Calculated properties

Calculations on the MgHgSe₂ (100) surface [Pna2₁, #33] (thickness t = 7.4 Å) with PBEsol yield an ionization potential of 5.85 eV. Calculations on HfZrTi₆Ge₄ [Amm2, #38] with BLYP yield a ΔHf of -0.51 eV atom⁻¹. Calculations on a neutral nickel-on-copper antisite in Ni₂CuAl₂ [R3m, #160] (supercell of 35 atoms) with r2SCAN+rVV10 yield an average DOS within approximately ±0.4 eV of the Fermi level of 0.547 states/eV per atom. With TASK, we obtain for the (11-20) surface of Mg2SeTe [R3m] (19.7 Å film) an ionization potential of 6.10 eV. With vdW-DF2, we obtain for the Cu₂O (101) surface [P4₃2₁2, #96] (thickness t = 10.5 Å) (remark: doubtful: the cells may differ in a second way, such as a distortion that only some of them made, so their differences needn't come from the stated change) an EA of 5.11 eV. Experiment gives Cu2O (cuprite, Pn-3m) an electron affinity of 3.2 eV. Calculations on Lu₂SnTe [I-42d, #122] with OFR2 yield a ΔHf of -0.46 eV atom⁻¹. With MACE-MPA-0 (machine-learned potential), we obtain for Ag₃AuIn₄Sn₄ [P-43m, #215] a ΔHf of -0.06 eV atom⁻¹. Calculations on the CaY₄Rh₅ (110) surface [P4/mmm, #123] (thickness t = 7.2 Å) with r2SCAN yield an average distance from each atom to its closest neighbor of 2.854 Å, a film thickness (nucleus to nucleus) of 5.092 Å and a minimum nearest-neighbour distance of 2.707 Å.